[DFT (r2SCAN)] Nb3V8Mo (space group P3m1): cell length a = 5.051 Å, cell length c = 8.059 Å
[r2SCAN+rVV10] Mn2NiO8 (space group P-3): cell length a = 4.893 Å, cell length c = 6.769 Å, theoretical density = 3.509 g/cc, average nearest-neighbour interatomic distance = 1.628 Å, mean layer spacing = 6.769 Å
[DFT (r2SCAN)] TaNb3Mo4 (space group Pmmm), Pb_Mo center (next to 4 Nb and 4 Ta), 1 in 16: cell length a = 3.229 Å, b = 4.587 Å, cell length c = 9.142 Å, average of the 8 shortest interatomic distances from the doping site = 2.895 Å, relative change in volume per atom = 1.538 %
[DFT (r2SCAN)] Ge7C (space group Pm), Ga_Ge center (site 3 of 7), 1 in 28: cell length a = 6.317 Å, b = 3.770 Å, cell length c = 6.633 Å, relative change in volume per atom = -0.309 %
[DFT (r2SCAN)] Hf7TiC6N2 (space group Cm), B substituting for N (site 2 of 2), 1 in 4: cell length a = 21.29 Å, b = 3.254 Å, cell length c = 5.634 Å, average of the 6 shortest interatomic distances from the doping site = 2.327 Å, relative change in volume per atom = 0.980 %
[DFT (r2SCAN)] Ge11Si5 (space group P1), C_Ge center (site 1 of 11), 1 in 44: cell length a = 3.930 Å, b = 6.808 Å, cell length c = 13.04 Å, average of the 4 shortest interatomic distances from the doping site = 2.084 Å, relative change in volume per atom = -1.872 %
[DFT (r2SCAN)] NbSeO5 (space group P1): cell length a = 5.228 Å, b = 5.700 Å, cell length c = 7.404 Å
[DFT (r2SCAN)] Hf6Fe5Ni (space group Immm): cell length a = 4.434 Å, b = 6.239 Å, cell length c = 13.29 Å
[DFT (r2SCAN)] LaIr2SnSb (space group Cmme), Ga substituting for Sn, 1 in 6: cell length a = 6.241 Å, b = 6.234 Å, cell length c = 11.03 Å, average of the 4 shortest interatomic distances from the doping site = 2.589 Å, relative change in volume per atom = -1.096 %
[DFT (r2SCAN)] Zr3AlS (space group Cmcm): cell length a = 3.524 Å, b = 12.15 Å, cell length c = 9.426 Å
[DFT (r2SCAN)] In5GaP6 (space group P2), As_P center (next to 1 Ga and 3 In), 1 in 12: cell length a = 5.849 Å, b = 5.851 Å, cell length c = 9.235 Å, average of the 4 shortest interatomic distances from the doping site = 2.576 Å, relative change in volume per atom = 0.863 %
[r2SCAN+rVV10] NbWTe4 (space group P-3m1), In_W center, 1 in 6: cell length a = 3.663 Å, cell length c = 28.04 Å, average of the 6 shortest interatomic distances from the doping site = 2.965 Å, relative change in volume per atom = 2.418 %
[DFT (PBEsol)] L12 Fe3Pt (space group Pm-3m), Re substituting for Fe, 1 in 24 (remark: doubtful): cell length a = 3.669 Å, average of the 12 shortest interatomic distances from the doping site = 2.591 Å, relative change in volume per atom = -0.326 %
[DFT (r2SCAN)] Y2AsSb (space group R-3m), Hf_Y center, 1 in 14: cell length a = 4.216 Å, cell length c = 20.83 Å, average of the 6 shortest interatomic distances from the doping site = 2.881 Å, relative change in volume per atom = -1.796 %
[DFT (r2SCAN)] Mo4AgCuAl10 (space group Pmmm): cell length a = 3.784 Å, b = 7.626 Å, cell length c = 8.254 Å
[HSE06+D3] AgC6F5 (space group Cmcm) (remark: doubtful: two programs disagree under rVV10): cell length a = 10.00 Å [expt.: a = 9.87, b = 11.4, c = 5.612 Å (173 K, diffraction, on the paper's own axes)]
[DFT (PBEsol)] BaFe2B2O7 (space group R32) (remark: not the ground state): cell length a = 5.137 Å, cell length c = 25.40 Å
[DFT (r2SCAN)] Cu3Ge (space group P63/mmc), Ni_Cu center, 1 in 18: cell length a = 5.211 Å, cell length c = 4.175 Å, average of the 12 shortest interatomic distances from the doping site = 2.575 Å, relative change in volume per atom = -0.684 %
[r2SCAN+D3(BJ)] Al3B5N5P3 (space group Cm): cell length a = 22.80 Å, b = 3.018 Å, cell length c = 5.064 Å
[DFT (r2SCAN)] Zr6InBi (space group Pm-3): cell length a = 5.673 Å, theoretical density = 7.923 g/cc, average nearest-neighbour interatomic distance = 2.888 Å, mean nearest-neighbour (NN) distance of bismuth for a coordination number of 12 = 3.181 Å
[DFT (r2SCAN)] TeO3 (space group P6322), Nb_Te center, 1 in 12: cell length a = 4.790 Å, cell length c = 4.472 Å, average of the 6 shortest interatomic distances from the doping site = 1.967 Å, relative change in volume per atom = 1.396 %
[DFT (r2SCAN)] YSc4Pd5 (space group P4/mmm): cell length a = 3.344 Å, cell length c = 16.60 Å
[r2SCAN+D3(BJ)] In2Sb2S3Te3 (space group Pm): cell length a = 7.031 Å, b = 4.040 Å, cell length c = 9.955 Å, theoretical density = 5.750 g/cc, average nearest-neighbour interatomic distance = 2.713 Å, conventional unit cell angle β = 103.5 °
[DFT (r2SCAN)] tetragonal SrTiO3, Ba_Sr center, 1 in 8: cell length a = 5.549 Å, cell length c = 7.849 Å, average of the 12 shortest interatomic distances from the doping site = 2.809 Å, relative change in volume per atom = 0.899 %
[DFT (r2SCAN)] Mn2AlB2 MAB phase (space group Cmmm), Ga_B center, 1 in 10: cell length a = 3.022 Å, b = 11.26 Å, cell length c = 3.038 Å, average of the 2 shortest interatomic distances from the doping site = 2.053 Å, relative change in volume per atom = 16.03 %
[DFT (r2SCAN)] Mg2Zn2STe3 (space group Pm), As_S center, 1 in 4: cell length a = 7.056 Å, b = 4.297 Å, cell length c = 7.559 Å, average of the 4 shortest interatomic distances from the doping site = 2.477 Å, relative change in volume per atom = 0.776 %
[DFT (r2SCAN)] Sr2CrNbO6 (space group C2/m), S_O center (5-fold site), 1 in 18 (remark: not the ground state): cell length a = 9.918 Å, b = 5.559 Å, cell length c = 5.607 Å, average of the 2 shortest interatomic distances from the doping site = 2.290 Å, relative change in volume per atom = 4.397 %
[DFT (r2SCAN)] Zr2TaMoC4 (space group R3m): cell length a = 3.228 Å, cell length c = 31.39 Å, theoretical density = 8.926 g/cc, average nearest-neighbour interatomic distance = 2.259 Å, smallest interatomic separation = 2.218 Å
[DFT (PBEsol)] LaYP2 (space group P4/mmm), Ba_Y center, 1 in 8: cell length a = 4.141 Å, cell length c = 5.841 Å, average of the 6 shortest interatomic distances from the doping site = 3.092 Å, relative change in volume per atom = 2.538 %
[DFT (r2SCAN)] Ti2TaZn6 (space group P6/mmm), Ag_Zn center, 1 in 18: cell length a = 7.359 Å, cell length c = 2.895 Å, average of the 3 shortest interatomic distances from the doping site = 2.499 Å, relative change in volume per atom = 0.963 %
[r2SCAN+D3(BJ)] Hf2S2SeTe (space group Pm): cell length a = 6.350 Å, b = 3.731 Å, cell length c = 6.446 Å
[DFT (r2SCAN)] Zr3NbCu2 (space group P4/mmm) (remark: doubtful: the k-mesh, or the interpolation on it, may be too coarse): cell length a = 3.294 Å, cell length c = 10.16 Å